compound & space group & system & observed & functional & remark & result \\
\hline
(010) PtNi$_{2}$Al$_{3}$ surface & Cmmm, #65 & 18.5 Å film & - & GGA-PBE & doubtful: it includes the strain energy of another functional's geometry & surface energy 1.54 J/m² \\
(0001) corundum-type Ga$_{2}$O$_{3}$ surface & - & 9.0 Å film & - & RPBE+D3 & doubtful: it includes the strain energy of another functional's geometry & surface energy 1.78 J/m² \\
SiO$_{2}$ & C2/c, #15 & - & SiO2 (amorphous, fused silica): band gap 9.0 eV (298 K) & HSE06@PBE & - & calculated widest gap near the Fermi level 7.628 eV; calculated gap between filled and empty levels 7.628 eV \\
MoSn2S6 & R-3 & - & - & rev-vdW-DF2 & - & formation energy -0.54 eV per atom \\
PbAl$_{2}$SnO$_{6}$ & R3, #146 & point defect v$_{\mathrm{Sn}}^{×}$, 40-atom cell & - & HSE06@PBE & doubtful & calculated widest gap near the Fermi level 0.971 eV \\
Li$_{2}$TaNbO$_{6}$ & R3, #146 & point defect Sn$_{\mathrm{Nb}}$, 1 in 4 & - & LDA & doubtful: it includes the strain energy of another functional's geometry & substitution energy 6.46 eV \\
BiSb$_{3}$Se$_{2}$Te$_{4}$ & Cm, #8 & - & - & HSE & doubtful: the step to a band edge, which was taken from another method's bands, may not hold here & calculated band gap 0.00 eV \\
Hf$_{3}$SSe$_{5}$ & R3, #146 & 2D slab, 1 layer & - & LDA & - & electron effective mass 0.34 electron masses \\
(11$\bar{2}$0) PdTe$_{2}$ surface & P$\bar{3}$m1, #164 & 8.1 Å film & - & GGA-PBEsol & - & density of states within about 0.2 eV of the Fermi level 0.571 states/eV per atom \\
(11$\bar{2}$0) Al$_{2}$NP surface & P3m1, #156 & 3.5 Å film & - & LAK & doubtful: it includes the strain energy of another functional's geometry & surface energy 0.37 J/m² \\
ordered BiTe$_{0.5}$Se$_{0.5}$ & P3m1, #156 & - & - & PET-MAD-S 1.6+D3(BJ) (machine-learned potential) & - & shear modulus (Hill average) 15.07 GPa; Young's modulus (Hill average) 38.94 GPa; elastic constant C11 64.75 GPa; elastic constant C12 22.66 GPa; elastic constant C13 23.63 GPa; elastic constant C33 31.18 GPa \\
Mg$_{3}$HgZn$_{4}$S$_{8}$ & R3m, #160 & - & - & PET-OMAD-S (machine-learned potential) & - & elastic Debye temperature 294.5 K \\
PtAu & P-6m2 & (11-20) surface, 6.9 Å film & - & GGA-PBEsol & - & mean distance to the nearest neighbour 2.652 Å; distance between the film's outermost nuclei 5.615 Å; shortest distance between two atoms 2.556 Å \\
Sn$_{2}$Pt$_{2}$S$_{3}$Se$_{5}$ & Pm, #6 & - & - & rVV10 & - & volume 23.6 Å³ per atom \\
In$_{5}$GaAlN$_{7}$ & R3m, #160 & point defect Al$_{\mathrm{In}}^{×}$ (site 3 of 5), 42-atom cell & - & PBE0+D4 & - & calculated widest gap near the Fermi level 1.666 eV; calculated gap between filled and empty levels 1.666 eV \\
GeHf$_{3}$O$_{8}$ & P$\bar{4}$m2, #115 & point defect Ge$_{\mathrm{Hf}}^{×}$ (site 1 of 2), 24-atom cell & - & HSE06@PBE & - & calculated widest gap near the Fermi level 6.073 eV; calculated gap between filled and empty levels 6.073 eV \\
WTiMoS6 & P3m1 & neutral W vacancy, 36-atom cell & - & r2SCAN+D3(BJ) & - & mean outward shift of the defect site's first shell of neighbours 0.037 Å; largest shift of a host atom 0.105 Å \\
NiTe & R$\bar{3}$m, #166 & 2D slab, 1 layer & - & LDA & - & work function 4.78 eV \\
KO$_{4}$Br & I4$_{1}$/a, #88 & - & - & GGA-PBEsol & - & lattice constant a 5.515 Å; lattice constant c 13.00 Å \\
(101) Zr$_{2}$Ir surface & I4/mcm, #140 & 10.6 Å film & - & optB88-vdW & - & work function 3.37 eV \\
wolframite-type ScTaO$_{4}$ & P2/c, #13 & - & - & SevenNet-l3i5 (machine-learned potential) & - & volume 12.0 Å³ per atom \\
MoOS & F-43m & - & - & GGA-PBE & - & volume 14.1 Å³ per atom \\
(100) cubic GeTe surface & - & 18.0 Å film & - & GGA-PBEsol & - & mean distance to the nearest neighbour 2.791 Å; distance between the film's outermost nuclei 14.87 Å; shortest distance between two atoms 2.750 Å \\
(010) InSc$_{2}$N$_{3}$ surface & Immm, #71 & 9.1 Å film & - & optB88-vdW & - & ionization energy 4.34 eV \\
Be$_{4}$NiSi & F$\bar{4}$3m, #216 & - & - & GGA-PBEsol & - & lattice constant a 5.932 Å \\
cubic BaSnO3 & Pm-3m & - & longitudinal speed of sound 6150 m/s (cubic, single crystal, 298 K), transverse speed of sound 3.81 km/s (at 95% of the theoretical density, at room temperature, by ultrasonic pulse-echo, on a sintered polycrystal), Debye temperature 522 K (ceramic, from elastic constants, 95% dense, ultrasonic pulse-echo) & RPBE+D3 & - & longitudinal speed of sound in a polycrystal 5.958 km/s; transverse speed of sound in a polycrystal 3.564 km/s; elastic Debye temperature 478.0 K \\
(100) Cs$_{2}$Se$_{3}$ surface & Cmc2$_{1}$, #36 & 4.1 Å film & - & GGA-PBEsol & - & electron affinity 3.02 eV \\
AuCuSn$_{2}$ & - & film, in (10$\bar{1}$0) orientation,, about 7 Å thick, with Bi for the outermost Sn & - & GGA-PBE & doubtful & density of states within about 0.2 eV of the Fermi level 0.376 states/eV per atom \\
(11$\bar{2}$0) AgInSSe surface & R3m, #160 & 5.8 Å film & - & LDA & - & density of states within about 0.2 eV of the Fermi level 0.494 states/eV per atom \\
hcp Rh & P6$_{3}$/mmc, #194 & - & Rh (Fm-3m): volume 13.75 Å³/atom (diffraction) & AM05 & - & volume 13.5 Å³ per atom \\
PtCu4 & R-3m & (10-11) surface, 4.5 Å film & - & revPBE & - & work function 4.52 eV \\
ThCr2Si2-type LaCo2P2 & I4/mmm & - & ordered moment 0.46 μB (single crystal, for Co, 2 K, spontaneous magnetisation per Co) & GGA-PBEsol & - & density of states within about 0.4 eV of the Fermi level 0.779 states/eV per atom; spin polarisation near the Fermi level 15.72 %; largest spin moment on one atom 0.380 μB \\